Calculated properties

We ran DFT-PBEsol on the (010) surface of CoFe (Cmmm) (8.0 Å film) and found that its magnetic moment per atom is 2.2 μB/atom. When the point defect S_Se⁰ in a sheet of Ga2SeS (32-atom cell) is calculated with DFT-HSE06, the electron affinity (EA) is 3.6 eV. We ran DFT-r2SCAN on Sn substituting for Ge in ThRu2Ge2 (I4/mmm) (1 in 10) and found that its length of lattice vector a is 4.309 Å, its unit-cell parameter c is 9.999 Å, its average bond length at the dopant site (5 nearest neighbors) is 2.607 Å and its change in average atomic volume is 1.848 %. We ran HSE06@PBE on the (010) surface of MgSnO2 (P21/m) (3.6 Å film) and found that its calculated minimum direct energy gap is 2.823 eV. We ran DFT-PBEsol on PdSeS (P21/c, No. 14) and found that its shortest interatomic distance d_min is 2.081 Å. When the point defect Ni_Cd⁰ in CdNi3O4 (cadmium nickel oxide) (Pm-3m, No. 221) (32-atom cell) is calculated with DFT-PBEsol, the average outward relaxation of the first-neighbor shell around the defect is -0.252 Å and the largest atomic shift in the host crystal is 0.252 Å. When Pd3Ni3Ge2Si (Pm, No. 6) is calculated with DFT-PBEsol, the calculated band gap Eg is 0.0 eV. We ran r²SCAN+rVV10 on a 2D slab of SnGeBr2I2 (P2/m, No. 10) (2 layers) and found that its cleaving energy is 0.2 J/m². We ran DFT-r2SCAN on the point defect Cu_Cd in cubic CdSe (F-43m, No. 216) (1 in 16) and found that its largest atomic spin magnetic moment is 0.279 μB. We ran DFT-PBE on Ga5PAs4(11-20) surface (R3m, No. 160) (8.1 Å film) and found that its ⟨dNN⟩ is 2.435 Å, its vertical distance between the film's topmost and bottommost nuclei is 6.646 Å and its shortest interatomic distance d_min is 2.348 Å. When Al3InGa2P2Sb4 (C2, No. 5) is calculated with r²SCAN+rVV10 (remark: doubtful: it includes the strain energy of another functional's geometry), the ΔHf is -0.3 eV/atom. When the (110) surface plane of PbBi intermetallic (P4/mmm, No. 123) (4.9 Å film) is calculated with DFT-PBEsol, the work function Φ is 3.6 eV. When monoclinic AlGaO3(100) surface (C2/m, No. 12) (11.8 Å film) is calculated with DFT-PBEsol, the calculated minimum direct energy gap is 3.276 eV. Experiment gives AlGaO3 (alloy, R-3c) a band gap of 6.45 eV (film, XPS energy-loss onset). We ran DFT-PBEsol on the (100) surface of ZrTa2C3 (P21/m) (11.1 Å film) and found that its surface energy is 3.5 J/m². When the point defect Se_S (site 4 of 4) in WMo3S8 (tungsten molybdenum sulfide) (Pmm2, No. 25) (1 in 16) is calculated with r²SCAN+D3(BJ), the length of lattice vector a is 3.177 Å, the b is 12.40 Å, the unit-cell parameter c is 5.503 Å, the average bond length at the dopant site (3 nearest neighbors) is 2.519 Å and the change in average atomic volume is 0.955 %. We ran DFT-PBEsol on SrLiSn intermetallic (P63/mmc, No. 194) and found that its atomic volume is 27 Å³ per atom. When FePdAs2Se2(100) surface (P21, No. 4) (5.8 Å film) is calculated with MACE-MPA-0 (machine-learned potential), the surface energy is 0.6 J/m². When alpha-cristobalite GaPO4(110) surface (5.0 Å film) is calculated with DFT-PBEsol, the calculated band gap Eg is 4.5 eV. Experiment gives bulk GaPO4 (P3121) a band gap of 7.1 eV. When CsCl-type SiCo(110) surface (Pm-3m, No. 221) (13.8 Å film) is calculated with DFT-PBE, the ⟨dNN⟩ is 2.356 Å, the vertical distance between the film's topmost and bottommost nuclei is 11.99 Å and the shortest interatomic distance d_min is 2.288 Å. When a sheet of WMoSe4 (Pmmn) (1 layer) is calculated with CHGNet 0.3.0+D3(BJ) (machine-learned potential), the cleaving energy is 0.5 J/m². We ran DFT-PBE on La4As3N (Pm-3m, No. 221) and found that its compression modulus is 71 GPa. When TiSiC2 (P63mc, No. 186) is calculated with DFT-PBEsol, the calculated band gap Eg is 1.1 eV. When MnFePtGa intermetallic (F-43m, No. 216) is calculated with MACE-MPA-0 (machine-learned potential), the Hill shear modulus is 54.78 GPa, the E_VRH is 148.0 GPa, the c11 is 191.3 GPa, the c12 is 152.4 GPa, the c44 is 106.2 GPa and the ν_VRH is 0.351. When the (11-20) surface plane of Sc2V intermetallic (P-6m2, No. 187) (9.4 Å film) is calculated with DFT-PBEsol, the work function Φ is 3.8 eV. We ran PET-OMat-S (machine-learned potential) on Pt substituting for Co in NbCo2 (Fd-3m) (1 in 16) and found that its substitutional energy is -0.4 eV. When Bi substituting for Hf in HfZrO4 (P-4m2) (25% Bi) is calculated with HSE06@PBE, the calculated max. energy gap near EF is 3.989 eV, the calculated energy gap between occupied and unoccupied states is 0.716 eV, the net μ_spin per cell is 1 μB and the largest atomic spin magnetic moment is 0.176 μB. We ran DFT-PBEsol on the point defect v_Sc⁰ in ScLiSn intermetallic (F-43m, No. 216) (24-atom cell) and found that its electronic DOS in a window of about ±0.4 eV centered on the Fermi energy is 0.401 states/eV per atom. We ran HSE06@PBE on the (0001) surface of corundum-type In2O3 (R-3c) (7.3 Å film) and found that its calculated band gap Eg is 3.0 eV. Experimentally, bulk In2O3 (corundum (α), R-3c) has an optical gap of 3.7 eV. We ran MACE-MPA-0 (machine-learned potential) on SrPbNb2O6 (strontium lead niobium oxide) (Fm-3m, No. 225) and found that its Debye temperature from elastic constants is 398.6 K. We ran WC on the (10-10) surface plane of Na3LiI4 (sodium lithium iodide) (R-3m, No. 166) (6.5 Å film) and found that its calculated minimum direct energy gap is 2.174 eV. We ran PBE+D3(BJ) on the (11-20) surface of InAl2P3 (P3m1) (7.9 Å film) and found that its electron affinity (EA) is 4.2 eV. We ran DFT-r2SCAN on N substituting for O in stishovite (SiO2) (P42/mnm) (25% N) and found that its calculated max. energy gap near EF is 3.314 eV and its calculated energy gap between occupied and unoccupied states is 1.220 eV. Experimentally, undoped SiO2 (P42/mnm) has an optical gap of 8.75 eV (single crystal, 290 K, optical absorption threshold).